hexagonal Co₃Ni (P-6m2) (at 16 GPa) was studied in TPSS, where its magnetization M equals 1.36 Bohr magnetons per atom.

trigonal Pb₃TaZr₂O₉ (P-3m1) was studied in MACE-MPA-0 (machine-learned potential), where its lowest optical-branch frequency at the BZ center (negative for an imaginary mode) equals -82.63 cm^-1.

Within r²SCAN, orthorhombic TaPtSi (Pnma) (+1.5% biaxial strain in the (001) plane) is found to have a first-shell Pt bond distance (max.) of 2.537 angstrom and a strain component in the direction normal to (001) of -1.374 %.

trigonal Zr₂Hf₂PtSe₁₀ (P3m1) (+0.75% uniaxial strain along [11-20]) was studied in rev-vdW-DF2, where its total energy per atom referenced to zero strain equals 0.438 meV per atom and its axial stress under uniaxial loading (tensile positive) equals 0.804 GPa.

Within BEEF-vdW, tetragonal Sc₄PSe₃ (I4/mmm) (on the lattice of Sc4AsSe3) is found to have a D(E) averaged from about 0.2 eV below to about 0.2 eV above E_F of 0.477 states/eV per atom.

Within HSE06+D3, trigonal HfZr₂Se₆ (P-31m) (P-31m order with 33% unlike pairs) is found to have a density of 5.968 g cm⁻³, a mean nearest-neighbour (NN) spacing of 2.673 angstrom, an a-axis length of 6.514 angstrom and a lattice parameter c of 12.64 angstrom.

monoclinic KInP₂S₇ (C2) (at 1 GPa) was studied in LDA, where its atomic volume equals 22.4 Å³/atom. In experiments on KInP2S7 (C2) at ambient pressure, the volume is 24.74 Å³/atom (diffraction).

Within r²SCAN, cubic Pd₇Ge (Fm-3m) is found to have an a-axis length of 7.809 angstrom, a density of 11.40 g cm⁻³ and a mean nearest-neighbour (NN) spacing of 2.761 angstrom.